Calculated properties

Formula; Space group; Case; Functional; Result; experiment
Ru3Ir2Co; P-3m1; -; DFT-PBEsol; energy of formation 0.1 eV per atom; -
hexagonal GaTe; -; S_Te, 1 out of 16; M08-HX; "theoretical widest gap near the Fermi level 3.029 eV; theoretical gap between filled and empty levels 3.029 eV"; GaTe (P63/mmc): smallest direct gap 1.45 eV (film, optical transmission)
SrMgZn2Si2 (11-20); P-3m1; 6.3 Å thick film; MS-PBEl; density of states within about 0.2 eV of the Fermi level 0.493 states/eV per atom; -
CdZn3Se2Te2; Amm2; Se_Te^× (next to 2 Cd and 2 Zn), 32 atoms/cell; r²SCAN0; "theoretical widest gap near the Fermi level 2.565 eV; theoretical gap between filled and empty levels 2.565 eV"; -
LaMn2BSi2; P4/mmm; Ga_B, 1 out of 4; DFT (LDA); "density of states within about 0.4 eV of the Fermi level 0.783 states/eV per atom; spin polarisation near the Fermi level -8.90 %"; -
CaAgGa4 (0 0 1); C2/m; 15.5 Å thick film; r²SCAN+D3(BJ)-ATM; density of states within about 0.2 eV of the Fermi level 0.386 states/eV per atom; -
Sc4HfN4; I4/m; -; DFT-r2SCAN; density of states within about 0.4 eV of the Fermi level 0.323 states/eV per atom; -
CaZnPH (11-20); P6_3mc; 7.9 Å thick film; DFT-PBEsol; ionization potential 4.1 eV; -